DFT results

compound  symmetry  method  atomic volume [Å³ per atom]  measured
Rb2U3O8(SeO3)2  P-1  DFT-r2SCAN  18.5  -
CaAg  Pm-3m, No. 221  DFT-r2SCAN  25.0  CaAg (Cmcm): volume 27.05 Å³/atom (diffraction)